{"formula": "As1 Bi4 Br1 Se4", "sg": "C2/m", "xc": "PBEsol+D3(BJ)", "mean atomic volume [Å³/atom]": 28}
{"formula": "Hf1 Pt2 S6", "sg": "P3̄1m", "xc": "rVV10", "remark": "doubtful", "conduction-band effective mass [m_0]": 1.06}
{"formula": "Ag1 Ti3", "sg": "P6₃/mmc", "xc": "PET-OMAD-S (machine-learned potential)", "mean atomic volume [Å³/atom]": 16, "experimental value": "Ag1 Ti3 (P4/mmm): volume = 17.31 Å³/atom (diffraction)"}
{"formula": "O3 Sc2", "sg": "P3̄m1", "case": "(0001) facet, 5.5 Å film", "xc": "DFT-PBEsol", "surface energy per unit area [J m-2]": 0.6}
{"formula": "Co2 Ru1", "sg": "P3̄m1", "xc": "DFT-PBEsol", "remark": "not the ground state", "lattice parameter a [Å]": 2.553, "c lattice constant [Å]": 6.102, "crystal density [g/cm³]": 10.56, "average nearest-neighbor distance [Å]": 2.470, "smallest interatomic separation [Å]": 2.428}
{"formula": "Cr2 Fe1 S4", "sg": "Fd3̄m", "case": "neutral Fe on the Cr site (Fe_Cr), 28-atom cell", "xc": "DFT-r2SCAN", "average DOS within approximately ±0.4 eV of the Fermi level [states/eV per atom]": 0.370, "spin polarization near the Fermi level [%]": 68.55, "cell spin magnetic moment [μB]": 8.082, "highest spin moment of any atom [μB]": 3.116}
{"formula": "Mn1 O1", "sg": "R3̄m", "xc": "PW91", "highest spin moment of any atom [μB]": 4.268, "experimental value": "ordered moment = 4.45 μB (AF rB1 (rhombohedrally distorted B1), for Mn)"}
{"formula": "Ba2SrSi6", "sg": "C2/m", "xc": "DFT-PBEsol", "E_form [eV atom⁻¹]": -0.4}
{"formula": "As1 Mg2 P3 Si2", "sg": "C2", "xc": "DFT-PBEsol", "mean atomic volume [Å³/atom]": 21}
{"formula": "CsKBr2", "sg": "R-3m", "case": "neutral K vacancy, 28-atom cell, from the pure elements", "xc": "MACE-MPA-0 (machine-learned potential)", "E_f [eV]": 2.9}
{"formula": "cristobalite-type BAsO₄", "sg": "I4̄", "case": "neutral As vacancy (V_As), 30-atom cell, from the pure elements", "xc": "DFT-PBE", "remark": "doubtful: it includes the strain energy of another functional's geometry", "E_f [eV]": 8.2}
{"formula": "Ba1 O6 Sr1 W1 Zn1", "sg": "F4̄3m", "xc": "WC", "E_form [eV atom⁻¹]": -2.5}
{"formula": "Al2 As1 Ga2 Sb3", "sg": "Cm", "xc": "DFT-PBE", "mixing energy relative to GaAlSb₂ and GaAlAs₂ in the Cm structure [meV/atom]": 18.82}
{"formula": "RuNiSi4", "sg": "P4/mmm", "xc": "vdW-DF-cx", "average DOS within approximately ±0.4 eV of the Fermi level [states/eV per atom]": 0.352}
{"formula": "ordered Mg₀.₅Zn₀.₅I₂", "sg": "P2/m", "case": "sheet, 1 layer", "xc": "r2SCAN+D3(BJ)", "average nearest-neighbor distance [Å]": 2.869, "thickness between the outermost atoms [Å]": 3.327, "lattice parameter a [Å]": 4.092, "b-axis lattice constant [Å]": 7.110}
{"formula": "Ge1 Mo1 Si5 W2", "sg": "Cm", "case": "neutral Si vacancy (V_Si) (next to 3 Ge, 1 Mo, 2 Si and 4 W), 27-atom cell", "xc": "DFT-PBEsol", "average DOS within approximately ±0.4 eV of the Fermi level [states/eV per atom]": 0.369}
{"formula": "cubic Laves phase CaPd₂", "case": "neutral Ca vacancy (V_Ca), 24-atom cell", "xc": "DFT-PBEsol", "average displacement of first-nearest-neighbor atoms away from the defect site [Å]": -0.060, "maximum host-atom displacement [Å]": 0.402}
{"formula": "C1 N3 Zr4", "sg": "C2/m", "xc": "DFT-PBEsol", "smallest interatomic separation [Å]": 2.279}
{"formula": "La1 Lu1 O3", "sg": "P3m1", "xc": "DFT-PBE", "calculated smallest valence-to-conduction band gap at the same k-point [eV]": 4.460, "experimental value": "La1 Lu1 O3 (Pnma): optical gap = 5.6 eV (at an unstated temperature, on a single crystal)"}
{"formula": "galena (PbS)", "case": "(0 0 1) facet, 9.0 Å film", "xc": "DFT-PBE", "E_vac − E_CBM [eV]": 3.5, "experimental value": "PbS (Fm-3m): electron affinity = 4.6 eV (300 K)"}
{"formula": "O6 Sr2 Ti1 Zr1", "sg": "I4/m", "xc": "PBEsol0", "calculated widest gap in the density of states around EF [eV]": 4.970, "calculated highest occupied to lowest unoccupied eigenvalue gap [eV]": 4.970}
{"formula": "ordered AlAs₀.₅Sb₀.₅", "sg": "R3m", "case": "Sn atom occupying an Al lattice site (Sn_Al) (next to 3 As and 1 Sb), 1 in 14", "xc": "DFT-PBE", "lattice parameter a [Å]": 4.279, "c lattice constant [Å]": 20.79, "average of the 4 shortest interatomic distances from the doping site [Å]": 2.804, "change in cell volume per atom [%]": 2.459}
{"formula": "O3 Pd1 Sr2", "sg": "Immm", "case": "(0 0 1) facet, 19.1 Å film", "xc": "rev-vdW-DF2", "surface energy per unit area [J m-2]": 0.8}
{"formula": "ordered Ge₁.₅Si₁.₅N₄", "sg": "P6̄", "case": "neutral N vacancy (V_N) (next to 3 Ge), 28-atom cell", "xc": "DFT-r2SCAN", "cell spin magnetic moment [μB]": 1, "highest spin moment of any atom [μB]": 0.142}
{"formula": "Ge1 Si1 W1", "sg": "C2/m", "case": "(1 0 0) facet, 8.3 Å film", "xc": "revPBE", "remark": "doubtful: it includes the strain energy of another functional's geometry", "surface energy per unit area [J m-2]": 1.7}
{"formula": "α-Si₃N₄", "case": "neutral N vacancy (V_N) (site 1 of 4), 28-atom cell", "xc": "DFT-PBE", "cell spin magnetic moment [μB]": 1, "highest spin moment of any atom [μB]": 0.093}
{"formula": "Ge1 Si1 Ta1", "sg": "P3₂12", "case": "Sn atom occupying a Ta lattice site (Sn_Ta), 1 in 9", "xc": "DFT-PBE", "average DOS within approximately ±0.4 eV of the Fermi level [states/eV per atom]": 0.355}
{"formula": "O2 Si1", "sg": "P6₃22", "case": "Ge atom occupying a Si lattice site (Ge_Si), 1 in 12", "xc": "PBEsol+D3", "remark": "doubtful: it includes the strain energy of another functional's geometry", "energy of substitution [eV]": 3.7}
{"formula": "HfSnO4", "sg": "Cmmm", "case": "(100) surface, 13.5 Å film", "xc": "optB88-vdW", "surface energy per unit area [J m-2]": 1.1}
{"formula": "Cd1 Mg2 O6 Zn3", "sg": "Pmmm", "xc": "DFT-PBEsol", "E_form [eV atom⁻¹]": -1.8}
{"formula": "O5 Ta2", "sg": "Cmmm", "case": "(0 1 0) facet, 13.0 Å film", "xc": "PW91", "calculated smallest valence-to-conduction band gap at the same k-point [eV]": 1.964, "experimental value": "bulk O5 Ta2 (Amm2): band gap = 4.0 eV (powder, diffuse reflectance)"}
{"formula": "NbS2Cl2", "sg": "C2/m", "xc": "HSE06@PBE", "calculated VBM–CBM gap [eV]": 2.2, "experimental value": "band gap = 1.89 eV (single crystal, 298 K, indirect, optical absorption)"}